Compound	Space group	System	observed	Method	Calculated Eg [eV]
In2AlSb3	Imm2, #44	uniaxial [100] strain of -1%	-	PBEsol	0.00
GaCoLuO4	Cm, #8	at p = 12 GPa	-	HSE06	3.11
PtCoO2	R-3m	-2% uniaxial strain along [1-100]	unstrained PtCoO2 (delafossite 3R, R-3m): band gap = 0 eV (metallic, no gap)	PBEsol	0.00
SnMg2S4	I-42m, #121	-	SnMg2S4 (orthorhombic, Pnma): band gap = 2.05 eV (approximate)	BLYP+D3(BJ)	1.90
Ru2Ta3CN4	P3m1, #156	-	-	HSE12s	0.00
TaFe7	Fm-3m	on the lattice of TaPd7	-	LDA	0.00
C20H14N4	P-1	at 6 GPa	-	CAM-B3LYP	5.03
Y2LaCaTe4	P2/m, #10	uniaxial [001] strain of -0.8%	-	PBEsol	0.00